First-principles data

According to r2SCAN, caesium tellurate in I-42m has a volumetric mass density of 3.218 g/cm³, a mean NN distance of 2.158 Å, a unit-cell parameter a of 6.996 Å, a lattice parameter c of 9.645 Å and a mean Cs-site bond distance (CN = 4) of 2.993 Å.
At the MACE-MPA-0 (machine-learned potential) level, VSe4 in P4/mcc shows a V/N of 22 Å^3/atom.
According to PET-OMat-S (machine-learned potential), Mn4Pd3Fe in P4/mmm (remark: without LO-TO splitting) has a highest Γ-point phonon frequency of 247 1/cm.
According to LDA, H<sub>2</sub>HgNCl in Pmma (-0.5% uniaxial strain along [010]) has a lowest zone-center optical phonon frequency (negative if imaginary) of 45.79 1/cm.
At the HSE06 level, NaAgF2 in P63/mmc shows a calculated E<sub>g</sub>^dir of 3.833 eV and a median energy of optical excitations of 11.91 eV.
At the r²SCAN+SOC level, ScFeO<sub>3</sub> in R-3c shows a largest atomic spin magnetic moment of 4.158 Bohr magnetons and a maximum magnitude of the site-projected orbital moment of 0.012 Bohr magnetons. When ScFeO3 (R3c) is measured, the ordered moment is 3.71 μB (for Fe, roughly, at 5 K).
According to PBEsol, calcium zinc oxysulfide in P6<sub>3</sub>mc (+0.75% uniaxial strain along [11-20]) has a strain energy of 0.297 meV per atom and a σ<sub>uniaxial</sub> (tensile > 0) of 0.750 GPa.
At the HSE06 level, In<sub>2</sub>Al<sub>2</sub>PSb<sub>3</sub> in Pmm2 (on the lattice of In2Al2AsSb3) shows a calculated E<sub>g</sub>^dir of 0.918 eV.